First-principles data

When AuCl₆Cs₂In (Pmn2₁, #31) is calculated with MACE-MPA-0 (machine-learned potential) (remark: without LO-TO splitting), the top optical phonon is 304 cm-1.
When Ga₃InSSe₃ (P3m1, #156) ((0001) plane strained biaxially by -2%) is calculated with PBE+D3(BJ) (remark: without LO-TO splitting), the top optical phonon is 326 cm-1.
When Ag2ZnSiS4 (I-42m) is calculated with SevenNet-0 (machine-learned potential) (remark: without LO-TO splitting), the top optical phonon is 444 cm-1.
We ran GGA-PBEsol on corundum-type gallium oxide (remark: without LO-TO splitting) and found that its top optical phonon is 670 cm-1. In the lab, Ga2O3 (corundum, R-3c) shows a highest zone-centre phonon of 686.7 cm⁻¹ (film, Raman scattering).